[DD-r2SCANH] cubic BaKP (space group F-43m), (110) biaxial strain, ε = -2.4%: calculated smallest direct gap = 2.284 eV
[r2SCAN+D3(BJ)] triclinic C14H4Te12 (space group P-1): calculated smallest direct gap = 0.578 eV
[HSE06] PbIn2SnO6 (space group R-3), at 3 GPa: calculated smallest direct gap = 3.092 eV
[HSE06@PBE] InSbGeTe4, sheet: calculated smallest direct gap = 1.102 eV
[mBEEF] tetragonal AlNaSe2 (space group I-42d) (remark: doubtful: it relaxed to a cell whose proportions differ from the given one's by over 8%): calculated smallest direct gap = 3.768 eV
[HSE06] Mg4SSe2Te (space group C222), +1.6% uniaxial strain along [001]: calculated smallest direct gap = 3.286 eV
[rev-vdW-DF2] rhombohedral Ag2Cl6Te (space group R-3), +1% (11-20) biaxial strain, out-of-plane dimension fixed: calculated smallest direct gap = 2.321 eV
[r2SCAN+SOC] monoclinic Hf3S5Se5Ti2 (space group Cm), (010) biaxial strain, ε = -2% (remark: doubtful: the gap is so narrow that the bands may be crossed or inverted): calculated smallest direct gap = 0.103 eV
[r2SCAN] cubic beryllium telluride (space group F-43m), (111) biaxial strain, ε = +1.6%: calculated smallest direct gap = 3.894 eV [experiment: unstrained BeTe (F-43m): smallest direct gap 4.1 eV (298 K)]
[GW (G0W0 from r2SCAN)] orthorhombic Ga4InSb5 (space group Imm2): calculated smallest direct gap = 0.743 eV
[PBEsol] rhombohedral AlB2Ga2P5 (space group R3m), lattice fixed to that of Ga2AlB2As5: calculated smallest direct gap = 0.559 eV
[HSE06] rhombohedral strontium plumbate (space group R-3c): calculated smallest direct gap = 1.234 eV [experiment: SrPbO3 (Pnma): band gap 1.76 eV (optical)]